First-principles data

formula; symmetry; case; theory; remark; result; experimental value
AlN; Fm-3m; -; GW (G₀W₀@PBE); -; computed Eg 6.04 eV; AlN (phase not stated): band gap 6.0 eV (gate dielectric)
HfZr2TiO8; Pmm2; -; RPBE; doubtful: it includes the strain energy of another functional's geometry; E_f -3.23 eV atom⁻¹; -
Zr3Ge3N8; R3; same cell size and shape as Zr3Si3N8; HSE06@PBE; -; computed Eg^dir 3.688 eV; -
ordered Sn0.125Si0.875; P21/m; -1.6% [001] uniaxial strain; DFT-LDA; -; "DOS within ~0.4 eV of EF 0.118 states/eV per atom; E_strain 2.240 meV/atom; stress along the uniaxial loading direction (positive for tension) -2.228 GPa"; -
ordered H2Mg0.5Zn0.5O2; C2/m; -; PBE+D3(BJ); -; total (electronic + ionic) dielectric constant 9.0; -
platinum oxide PtO2; -; two-dimensional structure; r²SCAN; -; conduction-band effective mass 1.44 m_e; -
sodium lithium fluoride Na5LiF6; C2/m; -1.5% strain along [100], no Poisson relaxation; GGA-PBEsol; -; "directional harmonic mean hole mass ⟨1/mh*⟩⁻¹ 2.507 m_e; E_strain 0.845 meV/atom; stress along the uniaxial loading direction (positive for tension) -1.552 GPa"; -
lithium iron zinc oxide Li3Fe4ZnO8; P-1; -; r²SCAN; -; magnetic moment 0.04 μB/atom; -
intermetallic Zr6Au2Cu; C2/m; -; GGA-PBE; -; "a-axis lattice constant 13.90 Å; b 4.634 Å; lattice parameter c 6.252 Å; theoretical density 8.919 g/cm3; mean NN distance 2.939 Å; β (conventional cell) 111.7 deg"; -
cadmium sulfide CdS; F-43m; same cell size and shape as CdSe; PW91; -; "shear modulus (VRH average) 18.50 GPa; Hill-averaged Young's modulus 45.67 GPa; C11 45.31 GPa; C12 20.32 GPa; C44 24.07 GPa"; "unstrained CdS (P63mc): Young's modulus 45 GPa; unstrained CdS (hexagonal, P63mc): shear modulus 15 GPa (polycrystal, 293 K)"
ordered Hf0.25Zr0.75S2; C2/m; -; GGA-PBEsol; -; E_f -1.37 eV atom⁻¹; -
intermetallic RuRhCo6; Pmm2; shear strain of +1.8% between the [010] and [001] directions; GGA-PBEsol; -; magnetic moment 1.10 μB/atom; -
MnP-type CrP; -; +0.75% (001) biaxial strain; DFT-LDA; -; volume per atom 11.6 A^3/atom; unstrained CrP (Pnma): volume 12.47 Å³/atom (diffraction)
double perovskite Cs2AgInF6; -; -; GGA-PBEsol; -; computed Eg 1.91 eV; -
AgAsO3; C2/c; -; rVV10; -; computed Eg^dir 0.843 eV; -
barium lead titanium oxide BaPbTi2O6; P4/mmm; -; GW (G₀W₀@PBE); -; computed Eg^dir 3.116 eV; -
VSiC2; P3m1; -; optB86b-vdW; -; E_f -0.06 eV atom⁻¹; -
lutetium gallium scandium selenide Lu2GaScSe6; P-6m2; -; GGA-PBEsol; doubtful: it includes the strain energy of another functional's geometry; E_f -1.28 eV atom⁻¹; -
Zr2HfSiO8; Cmmm; -; GGA-PBE; -; "theoretical density 6.147 g/cm3; mean NN distance 1.937 Å; a-axis lattice constant 6.682 Å; b 6.686 Å; lattice parameter c 6.252 Å; mean distance d_avg of the 6 nearest atoms from the Hf site 2.101 Å"; -
gallium selenide GaSe; -; two-dimensional structure, same cell size and shape as GaS; GGA-PBEsol; -; lowest Γ-point phonon frequency excluding acoustic modes (imaginary reported as negative) 53.45 cm-1; -
Pb3Si3N8; R3; -; PET-MAD-S 1.6 (machine-learned potential); -; "shear modulus (VRH average) 46.33 GPa; Hill-averaged Young's modulus 125.6 GPa; C11 200.2 GPa; C12 92.73 GPa; C13 112.1 GPa; C33 305.5 GPa"; -
intermetallic AuZn; Fd-3m; -; r²SCAN; -; lowest Γ-point phonon frequency excluding acoustic modes (imaginary reported as negative) 93.14 cm-1; -
lithium molybdenum oxide Li4MoO4; I4/m; -; MACE-MPA-0 (machine-learned potential); -; "shear modulus (VRH average) 36.57 GPa; Hill-averaged Young's modulus 95.81 GPa; C11 135.4 GPa; C12 64.66 GPa; C13 61.92 GPa; C33 112.0 GPa"; -
413 MAX phase Ti4AlN3; -; +3% (0001) biaxial strain; GGA-PBEsol; -; volume per atom 11.5 A^3/atom; unstrained Ti4AlN3 (P63/mmc): volume 11.33 Å³/atom (diffraction)